Simulation summary

| Compound | Space group | Case | Theory | Remark | Result | observed |
|---|---|---|---|---|---|---|
| Lu2Zr2Se7 | Fd-3m | - | TASK | doubtful | hole mass (harmonic mean over directions) 0.420 m_e | - |
| Ba₂ScO₃Cl | P4/nmm | - | r2SCAN | - | mean electron effective mass 0.60 m_e | - |
| 2H-NbS₂ | - | - | rVV10 | - | lowest optical phonon at the zone centre (negative if imaginary) 32.39 cm⁻¹ | - |
| MoN | P6₃/mmc | - | r2SCAN | - | density of states within about 0.2 eV of the Fermi level 0.361 states/eV per atom | - |
| PtMn | Pm3̄m | - | HSE12 | not the ground state | density of states within about 0.2 eV of the Fermi level 0.267 states/eV per atom; spin polarisation near the Fermi level -8.87 %; largest spin moment on one atom 4.394 μB | PtMn (P4/mmm): ordered moment 4.3 μB (for Mn, atomically ordered) |
| BaSnO₃ | R3̄c | - | r2SCAN | - | calculated band gap 1.6 eV | BaSnO3 (phase not stated): band gap 2.99 eV (single crystal, 297 K, indirect, undoped, extrapolated absorption edge, optical absorption) |
| GdVO4 | P4/nbm | -3% uniaxial strain along [110] | optB86b-vdW+U+SOC | - | largest spin moment on one atom 6.800 μB; largest orbital moment on one atom, in size 0.007 μB | - |
| Zr4P3N | Pm-3m | - | PET-OMAD-S (machine-learned potential) | doubtful: the cell and its end members may not have kept one structure | energy of mixing from ZrP and ZrN in the Fm-3m structure 230.2 meV/atom | - |
| Ba₂SnPbO₆ | C2/m | - | MACE-MPA-0 (machine-learned potential) | - | shear modulus (Hill average) 45.50 GPa; Young's modulus (Hill average) 120.9 GPa; highest zone-centre vibration of the computed cell 637.8 cm⁻¹; Poisson's ratio (Hill average) 0.329; longitudinal speed of sound in a polycrystal 4.890 km/s; transverse speed of sound in a polycrystal 2.471 km/s | - |
| BaCaPt2N2 | P-4m2 | - | PET-MAD-S 1.6 (machine-learned potential) | - | formation energy -0.8 eV/atom | - |
| LiNbO3-type ZnSnO₃ | - | - | r2SCAN | doubtful: two programs disagree under PBEsol | lattice constant c 14.02 Å | a = 5.262, c = 14.003 Å (powder) |
| Nb₂IrCu | P4/mmm | - | PBEsol | - | resistivity times mean free path, ρλ (in the basal plane) 5.740 10⁻¹⁶ Ω m²; resistivity times mean free path, ρλ (along c) 9.891 10⁻¹⁶ Ω m²; Poisson's ratio (Hill average) 0.348; longitudinal speed of sound in a polycrystal 5.082 km/s; transverse speed of sound in a polycrystal 2.456 km/s; elastic Debye temperature 332.1 K | - |